Crystal; Symmetry; Case; Functional; Remark; Calculated lowest direct band-gap energy E_dir [eV]; lab value
Mo2SSe3; P3m1; -; HSE06; -; 1.374; -
HfTiO4; Pc; +0.75% uniaxial strain along [001]; HSE06; -; 5.050; -
Ba2TiSnO6; Amm2; +2.4% uniaxial strain along [100], other dimensions held; HSE06; -; 3.866; -
SnZrS4; -; 2D sheet; r2SCAN; -; 1.359; -
GeSSe; P3m1; -; rSCAN; -; 0.993; -
AgLiNa6S4; #12; -; PBE0; -; 4.389; -
silica; #33; -; PBE; -; 5.747; SiO2 (P42/mnm): optical gap 8.75 eV (single crystal, 290 K, optical absorption threshold)
half-Heusler BiNiY; -; +3% biaxial strain in the (001) plane; revPBE; doubtful: the gap is so narrow that the bands may be crossed or inverted; 0.037; -
ordered Sn0.5Ge2.5N4; #166; +1% uniaxial strain along [1-100]; PBE; -; 0.963; -
ordered ZnSn0.5Ge0.5O3; #146; -4.5% biaxial strain in the (0001) plane; GW (G0W0@PBE); -; 2.923; -
h-BN; P63/mmc; -0.8% uniaxial strain along [1-100]; HSEsol; doubtful: the cell may not be fully relaxed; 4.833; BN (hexagonal (layered), P63/mmc): smallest direct gap 6.42 eV (film, 300 K, photocurrent excitation spectroscopy)
rock-salt lead telluride; #225; -; revPBE; -; 0.751; smallest direct gap 0.32 eV (rocksalt, 300 K, direct)
WO3; P4/nmm; -; HSE06@PBE; -; 2.212; WO3 (P21/c): smallest direct gap 3.5 eV (direct optical gap, photoelectrochemical)
YLaMgO4; #107; -; LDA (VWN); -; 2.761; -
Cs2PdF6; Fm-3m; -; HSE06@PBE; -; 4.554; -
ordered Ge0.75Si0.25O2; #12; -; PBEsol; -; 1.868; -
BaSe; Fm-3m; on the lattice of BaS; HSE06@PBE; -; 2.611; unstrained BaSe (NaCl type, Fm-3m): smallest direct gap 3.66 eV (single crystal, 2 K, direct gap at X point)
ordered In0.5Ga0.5P0.5As0.5; #8; +1.5% uniaxial strain along [010]; r2SCAN+D3(BJ); -; 0.905; -
ordered Ge0.5Si2.5N4; #6; -0.5% biaxial strain in the (010) plane; HSE06@PBE; -; 5.806; -
layered alpha-lithium aluminum oxide; -; -; GW (G0W0@PBEsol); -; 9.371; -
ordered Ga0.75Al0.25Sb; #160; -; r2SCAN; -; 0.591; -
tantala; #65; started as Cmmm; GW (G0W0@PBE); -; 4.056; Ta2O5 (Amm2): band gap 4.0 eV (powder, diffuse reflectance)
AlB5P6; #8; +0.8% uniaxial strain along [100]; HSE06@PBE; -; 2.272; -
NaLaSn2O6; I-42m; -; HSE06@PBE; -; 3.667; -